{"compound": "cubic LaTiO3", "space_group": "Pm-3m", "method": "DFT-LDA", "volume [Å³ per atom]": 11.6, "measured": "volume 12.05 Å³/atom (diffraction)"}
{"compound": "As3 Ga2 In3 P2", "space_group": "Imm2", "method": "PET-OMat-S (machine-learned potential)", "remark": "without LO-TO splitting", "highest zone-center phonon frequency [cm⁻¹]": 318}
{"compound": "Mn1 Pd4", "space_group": "P-1", "method": "r2SCAN meta-GGA", "longest distance from Pd to its first shell of neighbours [Å]": 2.779}
{"compound": "In4AlP2Sb3", "space_group": "C2", "system": "+5.4% shear strain between [001] and [010]", "method": "DFT (PBEsol)", "calculated smallest direct gap [eV]": 0.245}
{"compound": "ordered Ge1.5Si1.5N4", "space_group": "R3", "system": "-3% axial strain in the [0001] direction", "method": "HSE06 hybrid DFT", "calculated smallest direct gap [eV]": 4.844, "energy relative to the unstrained cell [meV/atom]": 14.38, "uniaxial stress, positive in tension [GPa]": -14.68}
{"compound": "Rb1 S2 V1", "space_group": "R-3m", "method": "DFT (PBEsol)", "lowest optical phonon at the zone centre (negative if imaginary) [cm⁻¹]": 89.58}
{"compound": "Lu2 Se1 Si1", "space_group": "R-3m", "method": "r2SCAN meta-GGA", "lattice constant a [Å]": 4.006, "lattice constant c [Å]": 19.89, "density [g/cm³]": 8.235, "mean distance to the nearest neighbour [Å]": 2.813}
{"compound": "Cr3 S8 Sn2", "space_group": "C2/m", "method": "DFT (PBEsol)", "mean distance from the S site to its first shell of neighbours [Å]": 2.460}
{"compound": "C2H8FN4O4P", "space_group": "Cc", "system": "-1% axial strain in the [001] direction", "method": "HSE06+D3", "mean electron effective mass [electron masses]": 3.15}
{"compound": "Ru8 W1", "space_group": "I4/mmm", "method": "DFT (PBEsol)", "density of states within about 0.2 eV of the Fermi level [states/eV per atom]": 1.100, "shear modulus (Hill average) [GPa]": 183.1, "Young's modulus (Hill average) [GPa]": 465.6, "elastic constant C11 [GPa]": 625.6, "elastic constant C12 [GPa]": 132.9, "elastic constant C13 [GPa]": 259.1}
{"compound": "Cu2 O5 Sc2 Se2 Sr3", "space_group": "I4/mmm", "method": "HSE06 hybrid DFT", "calculated smallest direct gap [eV]": 2.793, "measured": "band gap 2.9 eV"}
{"compound": "willemite-type Zn2GeO4", "method": "r2SCAN-L", "calculated smallest direct gap [eV]": 2.309, "measured": "band gap 4.68 eV"}
{"compound": "S8 Sn3 Ti1", "space_group": "R-3m", "system": "under biaxial strain of +2% in the (11-20) plane", "method": "MACE-MPA-0 (machine-learned potential)", "energy relative to the unstrained cell [meV/atom]": 5.189, "mean in-plane stress, positive in tension [GPa]": 1.717}
{"compound": "S8 Ti1 V1 Zr2", "space_group": "P-3m1", "method": "r2SCAN+D3(BJ)", "net magnetic moment [μB per atom]": 0.08}
{"compound": "Nb2 Se1", "space_group": "P4/nmm", "system": "under biaxial strain of -2% in the (001) plane", "method": "r2SCAN+rVV10", "density of states within about 0.2 eV of the Fermi level [states/eV per atom]": 0.679}
{"compound": "As2 Er1 Pd1", "space_group": "P4/nmm", "method": "PET-OMat-S (machine-learned potential)", "remark": "not the ground state", "shear modulus (Hill average) [GPa]": 40.73, "Young's modulus (Hill average) [GPa]": 106.4, "elastic constant C11 [GPa]": 135.7, "elastic constant C12 [GPa]": 65.34, "elastic constant C13 [GPa]": 74.92, "elastic constant C33 [GPa]": 124.6}